1. Fe$_{2}$Ru$_{9}$Cu in P4/mmm, (001)-plane biaxial strain: -0.75%: MACE-MPA-0 (machine-learned potential) elastic strain energy 1.821 meV/atom, average of the two in-plane principal stresses (tension taken as positive) -2.945 GPa
2. Cd3Zn2STe4 in Cm, at 2 GPa: r²SCAN electron effective mass m* 0.11 m0
3. Fe6CN2 in P-31m, at 15 GPa: rSCAN electronic density of states near the Fermi level (within about 0.2 eV) 0.873 states/eV per atom, spin polarization near E$_{F}$ -47.85 %, largest atomic spin magnetic moment 1.830 Bohr magnetons
4. Ni$_{2}$CrTaO$_{6}$ in R3: OFR2 (remark: doubtful) direction-averaged hole mass m$_{h}$ (harmonic mean) 4.403 m0
5. ScAl$_{4}$N$_{5}$ in Imm2: PBEsol calculated lowest direct band-gap energy E$_{dir}$ 2.736 eV; vs measured: Sc0.20Al0.80N (wurtzite, P63mc): band gap 5.4 eV (film, optical absorption)
6. CsSbN2 in Fd-3m: vdW-DF-C09 mean atomic volume 22.9 Å³/atom
7. MgCdHgS$_{3}$ in C222: HSE06 calculated bandgap energy 2.09 eV
8. BaSr5ZrO8 in Immm: HSE06 calculated lowest direct band-gap energy E$_{dir}$ 4.848 eV
9. Pt$_{2}$AgIn$_{4}$ in R$\bar{3}$m: PBEsol elastic stiffness constant C$_{33}$ 155.3 GPa, elastic stiffness constant C$_{44}$ 32.17 GPa, Poisson's ratio (Hill) 0.386, polycrystalline P-wave velocity 3.385 km s⁻¹, polycrystalline shear wave velocity 1.457 km s⁻¹, θ$_{D}$ from elastic constants 176.2 K
10. Sr$_{3}$CaO in Pm$\bar{3}$m: r²SCAN mean atomic volume 33.8 Å³/atom
11. Pt$_{4}$GeSi in P4/mmm: PET-OMat-S (machine-learned potential) (remark: without LO-TO splitting) maximum zone-center phonon frequency (no LO-TO splitting) 372 cm-1
12. Au$_{2}$AlBSe$_{4}$ in I$\bar{4}$: HSE06 (remark: doubtful) direction-averaged hole mass m$_{h}$ (harmonic mean) 0.683 m0